According to r2SCAN, MoNbTiSi6 (P2) (+0.75% biaxial strain parallel to (001)) has a longest distance from Ti to its first shell of neighbours of 2.836 Å and a strain normal to the (001) plane of -0.307 %.
At the rigid-ion Morse (force field) level, GeSi3O8 (C2/m) (+2.4% biaxial strain in the (001) plane) shows a volume of 9 Å³ per atom.
According to optB88-vdW, rock-salt AlSb (Fm-3m) has a density of states within about 0.2 eV of the Fermi level of 0.612 states/eV per atom and a mean Fermi velocity of 8.423 10⁵ m/s.
As measured, ZrAg (P4/nmm) has a volume of 19.85 Å³/atom (diffraction). At the rev-vdW-DF2 level, B11 ZrAg (P4/nmm) shows a volume of 20 Å³ per atom.
According to r2SCAN, WNb2Ta2C5 (R-3m) (+1% biaxial strain parallel to (0001)) (remark: doubtful: the k-mesh, or the interpolation on it, may be too coarse) has a density of states within about 0.2 eV of the Fermi level of 0.371 states/eV per atom.
At the PBE level, Ge3Si13 (Cm) shows a hole mass (harmonic mean over directions) of 0.185 m_e.
According to rev-vdW-DF2, SnSi7C4Ge4 (P3m1) has a formation energy of 0.2 eV per atom.
According to PBEsol, TaMn2 (P63/mmc) (+0.8% biaxial strain in the (0001) plane) (remark: without LO-TO splitting) has a highest zone-center phonon of 310 cm⁻¹.
At the SevenNet-l3i5 (machine-learned potential) level, GeSnSSe (R3m) (remark: without LO-TO splitting) shows a highest zone-center phonon of 233 cm⁻¹.
According to rigid-ion Morse (force field), Ti2SrBaO6 (Amm2) ((001) in-plane biaxial strain of +4.5%, no out-of-plane cell relaxation) (remark: doubtful) has an energy relative to the unstrained cell of 55.72 meV/atom and a mean in-plane stress, positive in tension of 14.29 GPa.
At the rev-vdW-DF2 level, BN (Fmm2) (at 3 GPa) shows a longest distance from N to its first shell of neighbours of 1.446 Å and a change in volume of -6.290 %.
According to PBE+D3(BJ), Al2Ga4N5P (P3m1) has a density of states within about 0.4 eV of the Fermi level of 0.044 states/eV per atom.
According to r2SCAN+D3(BJ), TiZrHf2Se8 (P-3m1) has a volume of 24 Å³ per atom.
According to PET-OMAD-S (machine-learned potential), eta-Sn4Au (Ccce) ((001) in-plane biaxial strain of -2.25%, no out-of-plane cell relaxation) has an energy relative to the unstrained cell of 11.20 meV/atom and a mean in-plane stress, positive in tension of -3.419 GPa.
At the LAK level, NaLaHf2O6 (P4/mmm) shows a volume of 14 Å³ per atom.
At the LDA level, Ti2GaCuS6 (P4/mmm) (remark: doubtful) shows a density of states at the Fermi level of 0.433 states/eV per atom.
As measured, CdTe (F-43m) has a highest zone-centre phonon of 141 cm⁻¹ (Raman scattering). At the r2SCAN level, hexagonal CdTe (remark: without LO-TO splitting) shows a highest zone-center phonon of 142 cm⁻¹.
According to r2SCAN, MnCdO2 (R-3m) (pressure: 15 GPa) has a magnetic moment of 1.2 μB per atom.
At the revPBE level, a sheet of In2Te3 shows a work function of 5.3 eV.
At the PBEsol level, GaIn3Sb4 (P3m1) ((0001) in-plane biaxial strain of +4.5%, no out-of-plane cell relaxation) shows a mean in-plane stress, positive in tension of 3.830 GPa.
According to PBE, PdPtSi2 (Pmn2_1) (-4.5% axial strain in the [100] direction) has a density of states within about 0.2 eV of the Fermi level of 0.289 states/eV per atom, an energy relative to the unstrained cell of 9.058 meV/atom and a uniaxial stress, positive in tension of -4.056 GPa.
According to r2SCAN, SnPdCuAg (R3m) has a density of states within about 0.2 eV of the Fermi level of 0.314 states/eV per atom.
According to PBE, SiSn (R3m) (-3% biaxial strain parallel to (0001)) has a hole mass (harmonic mean over directions) of 0.103 m_e, an energy relative to the unstrained cell of 22.35 meV/atom and a mean in-plane stress, positive in tension of -4.440 GPa.
According to SevenNet-l3i5 (machine-learned potential), Zr2LaKO6 (Amm2) has a lowest optical phonon at the zone centre (negative if imaginary) of -34.93 cm⁻¹.
At the PBEsol level, Cr2Te3 (P-31c) (+1% biaxial strain parallel to (0001)) (remark: doubtful: the average over energy may be far from the value at the Fermi level itself, and can even change the other way) shows a density of states within about 0.4 eV of the Fermi level of 0.409 states/eV per atom.
According to r2SCAN+rVV10, Sn8SSe4Te3 (Pm) has a computed smallest direct gap of 0.873 eV.
According to PBE, SnSiGeAs4 (P2) has a shortest distance from Ge to its first shell of neighbours of 2.502 Å and a longest distance from Ge to its first shell of neighbours of 2.527 Å.
At the LDA level, In2Sb2SeTe5 (Cm) shows a formation energy of -0.2 eV per atom.
At the GFN1-xTB (tight binding) level, 4H-Ag (P6_3/mmc) (-1.2% biaxial strain parallel to (0001)) shows an energy relative to the unstrained cell of 2.346 meV/atom and a mean in-plane stress, positive in tension of -1.726 GPa.
At the PBEsol level, Hg2SSe (Cm) shows a density of 7.806 g/cm³, a mean distance to the nearest neighbour of 2.580 Å, a lattice constant a of 15.72 Å, a lattice constant b of 4.254 Å, a lattice constant c of 7.372 Å and a β of the conventional cell of 117.9 °.
According to PBE, NbZrBa2O6 (P4/mmm) (input structure in space group P4/mmm) has a density of states within about 0.2 eV of the Fermi level of 0.234 states/eV per atom.
At the LDA level, MoCrN2 (P3m1) shows a density of states within about 0.4 eV of the Fermi level of 0.535 states/eV per atom.